{"formula": "aluminium(II) oxide", "sg": "#44", "case": "under biaxial strain of -3% in the (010) plane", "xc": "PET-OMAD-S+D3(BJ) (machine-learned potential)", "mean atomic volume [Å³/atom]": 13.9}
{"formula": "W₂Hf₂C₃", "sg": "#12", "xc": "MACE-MPA-0 (machine-learned potential)", "mean atomic volume [Å³/atom]": 12.9}
{"formula": "La5Ni2Ag2In2", "sg": "Pbam", "xc": "GGA-PBE", "mean atomic volume [Å³/atom]": 26.0}
{"formula": "Ta2Co2Al", "sg": "P4/mbm", "xc": "GGA-PBEsol", "mean atomic volume [Å³/atom]": 14.0}
{"formula": "ZrTeSe₄", "sg": "#12", "case": "under biaxial strain of +3% in the (100) plane", "xc": "r2SCAN+D3(BJ)", "mean atomic volume [Å³/atom]": 27.7}
{"formula": "Sc₄YN₅", "sg": "#166", "case": "+2% uniaxial strain parallel to [1-100]", "xc": "r²SCAN", "mean atomic volume [Å³/atom]": 12.2}
{"formula": "Au₂Ge₃", "sg": "#194", "xc": "MS-PBEl", "mean atomic volume [Å³/atom]": 19.8}
{"formula": "VMgF₆", "sg": "#123", "case": "ordered, space group P4/mmm, 67% unlike pairs", "xc": "r²SCAN", "mean atomic volume [Å³/atom]": 13.9}
{"formula": "B19 TiPt", "sg": "Pmma", "xc": "r2SCAN+rVV10", "mean atomic volume [Å³/atom]": 15.3, "experiment": "TiPt (Pm-3m): volume = 16.26 Å³/atom (diffraction)"}
{"formula": "Ni4Cd3Al", "sg": "I4/mmm", "xc": "HSE", "mean atomic volume [Å³/atom]": 14.1}
{"formula": "In3AsS3", "sg": "Cm", "case": "-1.5% biaxial strain in the (010) plane", "xc": "GGA-PBEsol", "mean atomic volume [Å³/atom]": 26.6}
{"formula": "ordered AlTe₀.₅S₀.₅", "sg": "#123", "xc": "MACE-MPA-0 (machine-learned potential)", "mean atomic volume [Å³/atom]": 21.8}